r2SCAN run on Y4Ni2Zn3 in P2/m finished: (ρλ)_max (worst transport axis) = 24.5 ×10⁻¹⁶ Ω m²
r²SCAN+U run on α-lithium iron phosphate finished: largest spin magnetic moment in an atom-centered sphere = 3.46 μ_B, energy by which the best altermagnetic configuration is favored over the best non-altermagnetic one = -2.4 meV per magnetic atom; vs expt.: ordered moment = 3.93 μB (olivine, single crystal, for Fe, 10 K, single-crystal neutron diffraction)